{"compound": "hexagonal LaAg3Si2", "space_group": "P6/mmm, hexagonal", "method": "PET-OMAD-S (machine-learned potential)", "modulus of rigidity (Hill average) [GPa]": 23.89, "Hill Young's modulus E_H [GPa]": 65.99, "elastic stiffness c11 [GPa]": 116.6, "elastic stiffness c12 [GPa]": 80.48, "elastic stiffness c13 [GPa]": 71.51, "elastic stiffness c33 [GPa]": 158.5}
{"compound": "orthorhombic FeCoNi", "space_group": "Amm2, orthorhombic", "method": "EAM (force field)", "modulus of rigidity (Hill average) [GPa]": 53.58, "Hill Young's modulus E_H [GPa]": 144.0, "ν (Hill average)": 0.344, "longitudinal wave velocity of the polycrystalline aggregate [km/s]": 5.123, "aggregate shear-wave velocity V_S [km/s]": 2.498, "elastic-constant Debye temperature T_D [K]": 373.6, "experimental value": "FeCoNi (alloy, Fm-3m): shear modulus 65 GPa (isotropic average from single-crystal sound velocities); FeCoNi (Fm-3m): Young's modulus 162 GPa (polycrystal), Poisson's ratio 0.35 (polycrystal)"}
{"compound": "rhombohedral Mg6CdS7", "space_group": "R-3m, rhombohedral", "method": "MACE-MPA-0 (machine-learned potential)", "modulus of rigidity (Hill average) [GPa]": 42.30, "Hill Young's modulus E_H [GPa]": 106.1, "elastic stiffness c11 [GPa]": 131.2, "elastic stiffness c12 [GPa]": 43.59, "elastic stiffness c13 [GPa]": 40.97, "elastic stiffness c33 [GPa]": 134.1}
{"compound": "orthorhombic Zn3HgSTe3", "space_group": "Pmm2, orthorhombic", "method": "GGA-PBEsol", "modulus of rigidity (Hill average) [GPa]": 22.16, "Hill Young's modulus E_H [GPa]": 58.28}
{"compound": "rhombohedral Hf4WC5", "space_group": "R-3m, rhombohedral", "method": "MACE-MPA-0 (machine-learned potential)", "modulus of rigidity (Hill average) [GPa]": 203.1, "Hill Young's modulus E_H [GPa]": 500.6, "elastic stiffness c11 [GPa]": 563.9, "elastic stiffness c12 [GPa]": 169.7, "elastic stiffness c13 [GPa]": 193.3, "elastic stiffness c33 [GPa]": 569.0}
{"compound": "cubic PbTiO3", "space_group": "Pm-3m", "method": "GGA-PBEsol", "modulus of rigidity (Hill average) [GPa]": 99.04, "Hill Young's modulus E_H [GPa]": 253.2, "elastic stiffness c11 [GPa]": 318.7, "elastic stiffness c12 [GPa]": 126.0, "elastic stiffness c44 [GPa]": 100.9, "experimental value": "C11 234 GPa (cubic paraelectric, 783 K), C44 62 GPa (cubic paraelectric, 783 K); PbTiO3 (P4mm): Young's modulus 81 GPa (298 K)"}
{"compound": "orthorhombic LaHf2Zr", "space_group": "Pmm2, orthorhombic", "method": "PET-OMat-S (machine-learned potential)", "modulus of rigidity (Hill average) [GPa]": 32.91, "Hill Young's modulus E_H [GPa]": 84.35, "ν (Hill average)": 0.281, "longitudinal wave velocity of the polycrystalline aggregate [km/s]": 3.358, "aggregate shear-wave velocity V_S [km/s]": 1.852, "elastic-constant Debye temperature T_D [K]": 209.0}
{"compound": "tetragonal Pr2CuS4", "space_group": "I4/mmm, tetragonal", "method": "SevenNet-0 (machine-learned potential)", "modulus of rigidity (Hill average) [GPa]": 25.18, "Hill Young's modulus E_H [GPa]": 69.24, "elastic stiffness c11 [GPa]": 168.0, "elastic stiffness c12 [GPa]": 52.66, "elastic stiffness c13 [GPa]": 59.35, "elastic stiffness c33 [GPa]": 153.0}
{"compound": "AlIn3PSb3", "space_group": "R3m", "method": "r²SCAN", "modulus of rigidity (Hill average) [GPa]": 26.90, "Hill Young's modulus E_H [GPa]": 68.75, "elastic stiffness c11 [GPa]": 92.80, "elastic stiffness c12 [GPa]": 34.70, "elastic stiffness c13 [GPa]": 27.69}
{"compound": "Ni7Pd", "space_group": "Fm-3m", "method": "EAM (force field)", "modulus of rigidity (Hill average) [GPa]": 75.49, "Hill Young's modulus E_H [GPa]": 198.2, "elastic stiffness c11 [GPa]": 234.3, "elastic stiffness c12 [GPa]": 147.6, "elastic stiffness c44 [GPa]": 109.4, "ν (Hill average)": 0.313}
{"compound": "trigonal Na2CuBr3", "space_group": "P-3m1, trigonal", "method": "PBE+D3(BJ)", "remark": "doubtful: the cell is unstable against strain in DFT", "modulus of rigidity (Hill average) [GPa]": 10.52, "Hill Young's modulus E_H [GPa]": 28.49, "elastic stiffness c11 [GPa]": 43.35, "elastic stiffness c12 [GPa]": 30.81, "elastic stiffness c13 [GPa]": 24.86, "elastic stiffness c33 [GPa]": 45.79}
{"compound": "hexagonal GaBP2", "space_group": "P-6m2, hexagonal", "method": "LDA", "modulus of rigidity (Hill average) [GPa]": 29.40, "Hill Young's modulus E_H [GPa]": 75.46, "elastic stiffness c11 [GPa]": 265.8, "elastic stiffness c12 [GPa]": 131.0, "elastic stiffness c13 [GPa]": 5.22}
{"compound": "CoPdSi2", "space_group": "P21", "method": "PET-OMat-S (machine-learned potential)", "modulus of rigidity (Hill average) [GPa]": 53.19, "Hill Young's modulus E_H [GPa]": 145.4}
{"compound": "orthorhombic In3Ga", "space_group": "Cmmm, orthorhombic", "method": "PET-OMat-S (machine-learned potential)", "modulus of rigidity (Hill average) [GPa]": 6.97, "Hill Young's modulus E_H [GPa]": 19.80, "ν (Hill average)": 0.420, "longitudinal wave velocity of the polycrystalline aggregate [km/s]": 2.732, "aggregate shear-wave velocity V_S [km/s]": 1.012, "elastic-constant Debye temperature T_D [K]": 116.6}
{"compound": "rhombohedral Cd7S5Se2", "space_group": "R3m, rhombohedral", "method": "Stillinger-Weber (force field)", "modulus of rigidity (Hill average) [GPa]": 38.18, "Hill Young's modulus E_H [GPa]": 94.16, "elastic stiffness c11 [GPa]": 112.5, "elastic stiffness c12 [GPa]": 33.81, "elastic stiffness c13 [GPa]": 30.12, "elastic stiffness c33 [GPa]": 116.3}
{"compound": "hexagonal NaAgSn", "space_group": "P6_3/mmc, hexagonal", "method": "SevenNet-0 (machine-learned potential)", "modulus of rigidity (Hill average) [GPa]": 15.92, "Hill Young's modulus E_H [GPa]": 43.27, "elastic stiffness c11 [GPa]": 87.89, "elastic stiffness c12 [GPa]": 44.70, "elastic stiffness c13 [GPa]": 31.86, "elastic stiffness c33 [GPa]": 71.84}